Formula, Space group, System, Functional, Remark, Result, lab value
L12 TiPt3, Pm-3m, (111) surface, RPBE, -, "RPBE adsorption energy of O 0.17 eV; CO adsorption energy using the revised PBE functional of Hammer, Hansen and Nørskov -1.14 eV; DFT-RPBE adsorption energy of atomic oxygen minus that of CO 1.31 eV", -
Pt3In2P2, R-3m, -, r2SCAN+rVV10, -, density ρ 11.47 g cm⁻³; energy above the lowest-energy combination of other phases 250 meV/atom; atomisation energy per atom 4.83 eV atom⁻¹; total DOS at the Fermi energy 0.22 per eV per atom, -
Ca3HgTe3Se, Pm-3m, -, HSE, -, theoretical E_g 0.00 eV, -
Tl2YScTe4, R-3m, -, r2SCAN+rVV10, -, K_0 38 GPa, -
Hg2TeS, I-42d, -, HSE, -, theoretical E_g 0.00 eV, -
LaLuB2O6, P-1, -, "r2SCAN+U ΔSCF, scaled to measurement", -, estimated energy of the first Ce³⁺ 4f–5d absorption band 3.32 eV, -
Pd2ThSe2, P-3m1, -, r²SCAN, -, density ρ 9.08 g cm⁻³; energy above the lowest-energy combination of other phases 147 meV/atom; atomisation energy per atom 4.93 eV atom⁻¹, -
CdInF3(001), Pnma, -, r2SCAN+rVV10, -, surface energy γ 0.52 J/m2, -
MnTa2O6, P42/mnm, (110) surface, r²SCAN, -, ionisation energy 5.94 eV, -
Cu3TaTe4, P3m1, -, r2SCAN+rVV10, -, volume 23.7 Å3/atom, -
Nb2PSe2, P6_3/mmc, -, "r2SCAN+rVV10, harmonic", -, "lowest Γ-point optical phonon frequency (r2SCAN, negative if imaginary) 21 cm-1; r2SCAN wavenumber of the highest optical mode at Γ excluding the non-analytical term 354 cm-1; lowest cell-doubling phonon frequency (r2SCAN, negative if imaginary) 15 cm-1; r2SCAN imaginary soft-mode frequency (most negative value, 0 if none) 0 cm-1; maximum phonon frequency (r2SCAN) 355 cm-1; average phonon frequency (r2SCAN) 208 cm-1", -
YCo, R-3m, elements: metals, r²SCAN, another defect is cheaper, lowest E_f (antisite pair) 4.47 eV, -
BaCu2O4, Pnma, -, r2SCAN+rVV10, -, density ρ 5.08 g cm⁻³; energy above the lowest-energy combination of other phases 33 meV/atom; atomisation energy per atom 4.57 eV atom⁻¹, -
GaAlO3, C2/c, -, HSE, -, theoretical E_g 4.94 eV, "GaAlO3 (alloy, R-3c): band gap 6.45 eV (film, XPS energy-loss onset)"
Cs3Nb9Sb7, Pmm2, -, r2SCAN+rVV10, -, density ρ 6.06 g cm⁻³; energy above the lowest-energy combination of other phases 280 meV/atom; atomisation energy per atom 4.54 eV atom⁻¹; total DOS at the Fermi energy 0.56 per eV per atom, -
Ba2Sr2GeTe2, Fdd2, -, r2SCAN+rVV10, -, density ρ 5.03 g cm⁻³; energy above the lowest-energy combination of other phases 59 meV/atom; atomisation energy per atom 3.91 eV atom⁻¹, -